Computed values

At the MACE-MPA-0 (machine-learned potential) level, Mo5WFe2S8 in P1 shows a polycrystalline transverse sound velocity of 2.379 km s⁻¹ and a Debye temperature Θ$_D$ from the average sound velocity of 306.7 K.
According to PBEsol, Sr$_5$N$_2$Se$_2$ in C2/m, No. 12 has a polycrystalline transverse sound velocity of 2.255 km s⁻¹ and a Debye temperature Θ$_D$ from the average sound velocity of 254.3 K.
According to PET-OMat-S (machine-learned potential), ZrTiNbSb in I4/mmm, No. 139 has a polycrystalline transverse sound velocity of 2.490 km s⁻¹ and a Debye temperature Θ$_D$ from the average sound velocity of 307.0 K.
At the MACE-MPA-0 (machine-learned potential) level, Ba$_3$SrCu$_4$O$_8$ in Cm, No. 8 shows a polycrystalline transverse sound velocity of 2.551 km s⁻¹ and a Debye temperature Θ$_D$ from the average sound velocity of 333.8 K.
At the PET-OMat-S (machine-learned potential) level, Ti$_2$CoIrGe$_2$ in Pmc2$_1$, No. 26 shows a polycrystalline transverse sound velocity of 2.731 km s⁻¹ and a Debye temperature Θ$_D$ from the average sound velocity of 371.9 K.
Experiment gives CoGe (P213) a Debye temperature of 403 K (calorimetric, T^3 term of the low-temperature heat capacity). At the PBEsol level, cobalt monogermanide in R$\bar{3}$m, No. 166 shows a polycrystalline transverse sound velocity of 1.780 km s⁻¹ and a Debye temperature Θ$_D$ from the average sound velocity of 263.1 K.
According to PBEsol, Rb$_2$K$_2$Mg$_4$BiSb$_3$ in I4mm, No. 107 has a polycrystalline transverse sound velocity of 1.893 km s⁻¹ and a Debye temperature Θ$_D$ from the average sound velocity of 195.2 K.
According to SevenNet-0+D3(BJ) (machine-learned potential), BaSr$_3$N$_2$FBr in P2/m, No. 10 has a polycrystalline transverse sound velocity of 2.208 km s⁻¹ and a Debye temperature Θ$_D$ from the average sound velocity of 259.1 K.
According to PET-OMat-S (machine-learned potential), Sr$_4$Mg$_2$Bi$_3$P in Cm, No. 8 has a polycrystalline transverse sound velocity of 1.927 km s⁻¹ and a Debye temperature Θ$_D$ from the average sound velocity of 195.9 K.
According to PBEsol, Ti$_4$Rh$_4$AsP$_3$ in P$\bar{4}$3m, No. 215 has a polycrystalline transverse sound velocity of 3.051 km s⁻¹, a Debye temperature Θ$_D$ from the average sound velocity of 408.2 K and a directionally averaged hole effective mass (harmonic mean) of 0.599 mₑ.
At the SevenNet-l3i5 (machine-learned potential) level, Pd$_8$TeS in P$\bar{4}$, No. 81 shows a polycrystalline transverse sound velocity of 1.735 km s⁻¹ and a Debye temperature Θ$_D$ from the average sound velocity of 229.4 K.
At the r2SCAN level, Nb$_6$TeSe in Pm$\bar{3}$, No. 200 shows a polycrystalline transverse sound velocity of 3.100 km s⁻¹ and a Debye temperature Θ$_D$ from the average sound velocity of 395.3 K.